Calculated properties

When Nb₂CN in Fd3̄m is calculated with DFT-PBE, the enthalpy of formation is -0.84 eV atom⁻¹. We ran DFT-PBEsol on In₄GaP₄As in Cm (biaxial ε∥ = +1%, (001) plane) and found that its cell volume per atom is 25.0 Å³/atom. We ran DFT-PBE on TiSi₂C₃ in I4̄m2 (biaxial ε∥ = +2%, (001) plane) (remark: without LO-TO splitting) and found that its highest-frequency Γ mode without LO–TO splitting is 782 cm⁻¹. We ran PET-OMat-S+D3(BJ) (machine-learned potential) on Cu4SiCS6 in C2 (remark: without LO-TO splitting) and found that its highest-frequency Γ mode without LO–TO splitting is 883 cm⁻¹. When CsCl-type MgPd (under uniaxial strain of +1% in the [001] direction) is calculated with EAM (force field), the cell volume per atom is 17.9 Å³/atom. Measurements on unstrained MgPd (Pm-3m) find a volume of 15.19 Å³/atom (diffraction). We ran DFT-r2SCAN on a freestanding sheet of LaTe₂I₂ (constrained to the HfTe₂I₂ lattice) and found that its average nearest-neighbour interatomic distance is 2.913 angstrom, its height difference Δz between the highest and lowest atoms is 4.702 angstrom and its mean distance between the lanthanum site and the 8 closest atoms is 3.242 angstrom. We ran GLLB-SC on In3GaSe3S in P3m1 (-1% biaxial strain in the (0001) plane) and found that its conduction-band effective mass is 0.13 m_e. When LiPt2Ge in Fm-3m is calculated with SevenNet-l3i5 (machine-learned potential) (remark: doubtful: the cell is unstable against strain in DFT), the single-crystal elastic constant C11 is 80.39 GPa, the single-crystal elastic constant C12 is 151.8 GPa and the single-crystal elastic constant C44 is 52.88 GPa. When Fe₂Mo in P6₃/mmc is calculated with DFT-PBEsol (remark: doubtful), the density of electronic states g(E) within roughly 0.4 eV on either side of the Fermi level is 1.229 states/eV per atom and the largest local magnetic moment (spin contribution) is 1.018 μ_B. When LiInHf₂O₆ in Pmm2 (P = 3 GPa) is calculated with rev-vdW-DF2, the calculated smallest valence-to-conduction band gap at the same k-point is 2.399 eV. We ran DFT-r2SCAN on γ′-TiCo₃ (P = 8 GPa) (remark: doubtful) and found that its density of electronic states g(E) within roughly 0.2 eV on either side of the Fermi level is 0.792 states/eV per atom, its average Fermi velocity is 3.006 10⁵ m/s, its spin polarisation near the Fermi level is -90.29 % and its largest local magnetic moment (spin contribution) is 1.208 μ_B. We ran GFN1-xTB (tight binding) on In2GaAlN4 in I-4 and found that its cell volume per atom is 14.7 Å³/atom. We ran PBE+U on Cd₂InFeO₅ in P6₃/mmc and found that its cell volume per atom is 14.3 Å³/atom. We ran rSCAN on Ga2AlAs3 in P3m1 (-2.25% biaxial strain in the (0001) plane) (remark: doubtful) and found that its conduction-band effective mass is 0.25 m_e. We ran DFT-PBE on MnP₄ in I4/mmm (input structure in space group I4/mmm) (remark: not the ground state) and found that its density of electronic states g(E) within roughly 0.2 eV on either side of the Fermi level is 0.488 states/eV per atom, its spin polarisation near the Fermi level is -9.83 % and its largest local magnetic moment (spin contribution) is 1.633 μ_B. When LaIr3GeSi in P63/mmc is calculated with DFT-r2SCAN (remark: doubtful: it includes the strain energy of another functional's geometry), the total energy with respect to the P6̄m2-ordered phase is 6.719 meV/atom. We ran GW (G₀W₀@PBE) on CSiO₄ in F4̄3m and found that its calculated electronic band gap is 8.40 eV. We ran DFT-PBE on Hf₂Si₂PI in P4mm and found that its enthalpy of formation is -0.61 eV atom⁻¹. When α′-Ag3In in Pm-3m is calculated with DFT-PBEsol (remark: without LO-TO splitting), the highest-frequency Γ mode without LO–TO splitting is 158 cm⁻¹. When Mg₂SO in P4/mmm is calculated with BLYP, the cell volume per atom is 14.7 Å³/atom. When Al2PSb in R3m (+1.2% shear strain between [1-100] and [11-20]) is calculated with DFT-PBE, the lowest zone-center optical phonon frequency (negative if imaginary) is 73.60 cm⁻¹. We ran DFT-PBEsol on MnFe₃ in Pm3̄m ((001) in-plane biaxial strain of +1.5%, no out-of-plane cell relaxation) (remark: doubtful) and found that its average nearest-neighbour interatomic distance is 2.434 angstrom, its minimum first-shell coordination distance d_min of Mn is 2.434 angstrom and its longest center-to-vertex distance in the Mn coordination polyhedron is 2.452 angstrom. When PtNiSn₂ in P3̄m1 is calculated with DFT-PBE, the enthalpy of formation is -0.43 eV atom⁻¹. We ran PBE+D3(BJ) on In₂TeSe in R3m and found that its lowest zone-center optical phonon frequency (negative if imaginary) is 34.33 cm⁻¹.